First-principles data

r2SCAN run on monoclinic PtCuAl (P2/m, monoclinic) finished: V/N = 13.5 Å^3/atom
r2SCAN+rVV10 run on LiAsF6 (R-3) finished: enthalpy of formation = -2.63 eV per atom
r2SCAN+U run on rhombohedral KLi₂MnF₆ (R3̄, rhombohedral) finished: enthalpy of formation = -2.98 eV per atom
r2SCAN+rVV10 run on hexagonal NaCuS (P6₃/mmc, hexagonal) finished: mass density = 3.79 g/cc, energy relative to competing phases = 16 meV per atom, cohesive energy = 3.57 eV per atom
HSE06 run on tetragonal RbCrO₂ (I4̄2d, tetragonal) finished: theoretical minimum direct energy gap = 1.85 eV
r2SCAN run on trigonal Li₂ThN₂ (P3̄m1, trigonal) finished: V/N = 13.0 Å^3/atom [experiment: Li2ThN2 (P-3): volume 13.11 Å³/atom (diffraction)]
HSE06+D3 run on monoclinic MgB₂O₃F(OH) (P2₁/c, monoclinic) finished: net magnetic moment μ = 0.00 μB/atom
r2SCAN run on orthorhombic indium oxychloride (Pmmn, orthorhombic) finished: enthalpy of formation = -1.66 eV per atom